{"formula": "L12 Ni3Si", "case": "-1.6% uniaxial strain parallel to [111]", "observed": "unstrained Ni3Si (Pm-3m): resistivity 93 μΩ cm (293 K), resistivity 80 μΩ cm (295 K, lower end of the range 80–90 quoted in a review's table)", "xc": "GGA-PBEsol", "remark": "doubtful", "phonon resistivity ρph perpendicular to c at T = 300 K [μΩ·cm]": 36.47, "ρc (phonon-limited, 300 K) [μΩ·cm]": 34.56, "electron-phonon mass enhancement parameter λ": 0.108, "electron mean free path at 300 K [nm]": 10.75}
{"formula": "In", "sg": "I4/mmm, no. 139", "case": "+1.5% (001) biaxial strain", "observed": "unstrained In (I4/mmm): resistivity 8.33 μΩ cm (in the basal plane, 298 K); unstrained In (fct, I4/mmm): electron–phonon coupling constant 0.834 (tunnelling spectroscopy); unstrained In (tetragonal, I4/mmm): resistivity 8 μΩ cm (single crystal, along c, 298 K)", "xc": "GGA-PBEsol", "phonon resistivity ρph perpendicular to c at T = 300 K [μΩ·cm]": 8.642, "ρc (phonon-limited, 300 K) [μΩ·cm]": 9.033, "electron-phonon mass enhancement parameter λ": 1.031, "electron mean free path at 300 K [nm]": 8.377}
{"formula": "hR3-CaSi2", "observed": "resistivity 33.2 μΩ cm (3-layer polytype, polycrystal, 273 K)", "xc": "r²SCAN", "remark": "doubtful", "phonon resistivity ρph perpendicular to c at T = 300 K [μΩ·cm]": 49.86, "ρc (phonon-limited, 300 K) [μΩ·cm]": 33.18, "electron-phonon mass enhancement parameter λ": 0.156, "electron mean free path at 300 K [nm]": 15.19}
{"formula": "N3 Ta2 W1", "sg": "P-6, no. 174", "case": "with the lattice vectors of Ta2NbN3", "xc": "GGA-PBEsol", "phonon resistivity ρph perpendicular to c at T = 300 K [μΩ·cm]": 35.06, "ρc (phonon-limited, 300 K) [μΩ·cm]": 49.59, "electron-phonon mass enhancement parameter λ": 0.692, "electron mean free path at 300 K [nm]": 3.928}
{"formula": "alpha-NiS", "sg": "P6_3/mmc, no. 194", "case": "at a pressure of 15 GPa", "xc": "GGA-PBEsol", "phonon resistivity ρph perpendicular to c at T = 300 K [μΩ·cm]": 43.40, "ρc (phonon-limited, 300 K) [μΩ·cm]": 23.01, "electron mean free path at 300 K [nm]": 3.592}
{"formula": "C2 Hf1 Ta1", "sg": "P4/nmm, no. 129", "case": "superlattice, 2/2 stacking", "xc": "GGA-PBEsol", "phonon resistivity ρph perpendicular to c at T = 300 K [μΩ·cm]": 22.45, "ρc (phonon-limited, 300 K) [μΩ·cm]": 23.40, "electron-phonon mass enhancement parameter λ": 0.568, "electron mean free path at 300 K [nm]": 6.108}
{"formula": "Cu3 Pt1", "sg": "Pm-3m, no. 221", "case": "-1.2% uniaxial strain parallel to [001]", "observed": "unstrained Cu3 Pt1 (Pm-3m): resistivity 2.7 μΩ cm (298 K, ordered, phonon part only); unstrained Cu3 Pt1 (ordered L1_2, Pm-3m): resistivity 2.7 μΩ cm (298 K, phonon part only, residual resistivity subtracted)", "xc": "GGA-PBEsol", "remark": "doubtful", "phonon resistivity ρph perpendicular to c at T = 300 K [μΩ·cm]": 3.493, "ρc (phonon-limited, 300 K) [μΩ·cm]": 3.370, "electron-phonon mass enhancement parameter λ": 0.143, "electron mean free path at 300 K [nm]": 28.48}
{"formula": "fcc Ca", "sg": "Fm-3m, no. 225", "case": "-1% (111) biaxial strain", "observed": "unstrained Ca (Fm-3m): resistivity 3.36 μΩ cm (polycrystal, 293 K, handbook value), resistivity 3.45 μΩ cm (293 K, electrical conductivity)", "xc": "r²SCAN", "phonon resistivity ρph perpendicular to c at T = 300 K [μΩ·cm]": 6.058, "ρc (phonon-limited, 300 K) [μΩ·cm]": 6.286, "electron mean free path at 300 K [nm]": 23.61}
{"formula": "rock-salt YAs", "sg": "Fm-3m, no. 225", "case": "-3% (001) biaxial strain", "xc": "GGA-PBEsol", "phonon resistivity ρph perpendicular to c at T = 300 K [μΩ·cm]": 15.63, "ρc (phonon-limited, 300 K) [μΩ·cm]": 19.52, "electron-phonon mass enhancement parameter λ": 0.111, "electron mean free path at 300 K [nm]": 30.62}
{"formula": "hcp Re", "sg": "P6_3/mmc, no. 194", "case": "at a pressure of 5 GPa", "observed": "Re (P63/mmc) at ambient pressure: resistivity 17.5 μΩ cm (single crystal, in the basal plane, 275 K), electron–phonon coupling constant 0.46 (by McMillan's formula, McMillan formula from Tc and Debye temperature); Re (hcp, P63/mmc) at ambient pressure: resistivity 17.63 μΩ cm (single crystal, along c, 300 K)", "xc": "r²SCAN", "phonon resistivity ρph perpendicular to c at T = 300 K [μΩ·cm]": 15.74, "ρc (phonon-limited, 300 K) [μΩ·cm]": 11.27, "electron-phonon mass enhancement parameter λ": 0.791, "electron mean free path at 300 K [nm]": 5.184}
{"formula": "Nb2AlC MAX phase", "observed": "resistivity 29 μΩ cm (300 K), resistivity 39 μΩ cm (295 K)", "xc": "GGA-PBEsol", "phonon resistivity ρph perpendicular to c at T = 300 K [μΩ·cm]": 11.98, "ρc (phonon-limited, 300 K) [μΩ·cm]": 55.37, "electron-phonon mass enhancement parameter λ": 0.346, "electron mean free path at 300 K [nm]": 8.888}
{"formula": "δ-AuSn", "sg": "P63/mmc", "case": "at 4 GPa", "observed": "AuSn (P63/mmc) at ambient pressure: resistivity 11.1 μΩ cm (298 K)", "xc": "GGA-PBEsol", "phonon resistivity ρph perpendicular to c at T = 300 K [μΩ·cm]": 9.480, "ρc (phonon-limited, 300 K) [μΩ·cm]": 12.87, "electron-phonon mass enhancement parameter λ": 0.468, "electron mean free path at 300 K [nm]": 10.88}
{"formula": "TiP-type ZrAs", "case": "(0001)-plane biaxial strain: +2%, cell clamped out of plane", "observed": "unstrained ZrAs (P63/mmc): resistivity 393 μΩ cm (powder, 300 K, four-lead)", "xc": "GGA-PBEsol", "phonon resistivity ρph perpendicular to c at T = 300 K [μΩ·cm]": 31.66, "ρc (phonon-limited, 300 K) [μΩ·cm]": 49.11, "electron-phonon mass enhancement parameter λ": 0.212, "electron mean free path at 300 K [nm]": 8.176}
{"formula": "Al", "sg": "Fm-3m", "case": "+0.8% biaxial strain in the (111) plane", "observed": "unstrained Al (Fm-3m): resistivity 2.655 μΩ cm (293 K, 99.99+% pure), electron–phonon coupling constant 0.4 (approximate); unstrained Al (fcc, Fm-3m): resistivity 2.7 μΩ cm (298 K)", "xc": "GGA-PBEsol", "phonon resistivity ρph perpendicular to c at T = 300 K [μΩ·cm]": 2.398, "ρc (phonon-limited, 300 K) [μΩ·cm]": 2.488, "electron-phonon mass enhancement parameter λ": 0.422, "electron mean free path at 300 K [nm]": 22.13}
{"formula": "Al1 C2 Nb1", "sg": "R-3m, no. 166", "xc": "r²SCAN", "phonon resistivity ρph perpendicular to c at T = 300 K [μΩ·cm]": 35.44, "ρc (phonon-limited, 300 K) [μΩ·cm]": 56.20, "electron-phonon mass enhancement parameter λ": 0.781, "electron mean free path at 300 K [nm]": 5.410}
{"formula": "Ca1 Ir1 Si3", "sg": "I4mm, no. 107", "observed": "electron–phonon coupling constant 0.56 (noncentrosymmetric tetragonal, CeIrSi3 structure type, single crystal, by McMillan's formula, specific heat with McMillan inversion)", "xc": "GGA-PBEsol", "phonon resistivity ρph perpendicular to c at T = 300 K [μΩ·cm]": 32.68, "ρc (phonon-limited, 300 K) [μΩ·cm]": 25.41, "electron-phonon mass enhancement parameter λ": 0.550, "electron mean free path at 300 K [nm]": 5.798}
{"formula": "hexagonal WC", "sg": "P-6m2", "observed": "resistivity 19.2 μΩ cm (WC type), resistivity 20 μΩ cm (δ-WC, hexagonal)", "xc": "GGA-PBEsol", "phonon resistivity ρph perpendicular to c at T = 300 K [μΩ·cm]": 11.11, "ρc (phonon-limited, 300 K) [μΩ·cm]": 11.21, "electron-phonon mass enhancement parameter λ": 0.155, "electron mean free path at 300 K [nm]": 25.12}
{"formula": "ordered Hf0.5Ti0.5N", "sg": "P4/nmm, no. 129", "case": "superlattice, 2/2 stacking", "xc": "GGA-PBEsol", "phonon resistivity ρph perpendicular to c at T = 300 K [μΩ·cm]": 23.35, "ρc (phonon-limited, 300 K) [μΩ·cm]": 26.32, "electron-phonon mass enhancement parameter λ": 1.002, "electron mean free path at 300 K [nm]": 3.413}
{"formula": "ZrWAlC", "sg": "P63mc", "xc": "r²SCAN", "phonon resistivity ρph perpendicular to c at T = 300 K [μΩ·cm]": 30.70, "ρc (phonon-limited, 300 K) [μΩ·cm]": 136.6, "electron-phonon mass enhancement parameter λ": 0.564, "electron mean free path at 300 K [nm]": 4.907}
{"formula": "Cu2 La1", "sg": "P6/mmm, no. 191", "case": "uniaxial strain ∥ [0001]: +2.4%, transverse dimensions constant", "xc": "GGA-PBEsol", "phonon resistivity ρph perpendicular to c at T = 300 K [μΩ·cm]": 15.19, "ρc (phonon-limited, 300 K) [μΩ·cm]": 27.01, "electron-phonon mass enhancement parameter λ": 0.407, "electron mean free path at 300 K [nm]": 6.657}
{"formula": "AlB2-type VB2", "sg": "P6/mmm, no. 191", "case": "at a pressure of 15 GPa", "observed": "VB2 (AlB2 type, P6/mmm) at ambient pressure: resistivity 16 μΩ cm (293 K); VB2 (P6/mmm) at ambient pressure: resistivity 13 μΩ cm (295 K, handbook value)", "xc": "GGA-PBEsol", "phonon resistivity ρph perpendicular to c at T = 300 K [μΩ·cm]": 6.793, "ρc (phonon-limited, 300 K) [μΩ·cm]": 5.111, "electron-phonon mass enhancement parameter λ": 0.284, "electron mean free path at 300 K [nm]": 11.94}
{"formula": "Ni3 S2 Y2", "sg": "R-3m, no. 166", "case": "with the lattice vectors of Ni3In2S2", "xc": "r²SCAN", "phonon resistivity ρph perpendicular to c at T = 300 K [μΩ·cm]": 20.35, "ρc (phonon-limited, 300 K) [μΩ·cm]": 44.73, "electron-phonon mass enhancement parameter λ": 0.211, "electron mean free path at 300 K [nm]": 9.867}
{"formula": "IrO2", "sg": "P42/mnm", "case": "at 3 GPa", "observed": "IrO2 (rutile, P42/mnm) at ambient pressure: resistivity 28 μΩ cm (single crystal, in the basal plane, 300 K, resistivity), resistivity 49 μΩ cm (single crystal, along c, 300 K, resistivity)", "xc": "GGA-PBEsol", "phonon resistivity ρph perpendicular to c at T = 300 K [μΩ·cm]": 6.728, "ρc (phonon-limited, 300 K) [μΩ·cm]": 10.94, "electron-phonon mass enhancement parameter λ": 0.155, "electron mean free path at 300 K [nm]": 16.73}
{"formula": "Ti2GaC MAX phase", "sg": "P6_3/mmc, no. 194", "xc": "GGA-PBEsol", "remark": "doubtful", "phonon resistivity ρph perpendicular to c at T = 300 K [μΩ·cm]": 9.982, "ρc (phonon-limited, 300 K) [μΩ·cm]": 43.89, "electron-phonon mass enhancement parameter λ": 0.173, "electron mean free path at 300 K [nm]": 12.76}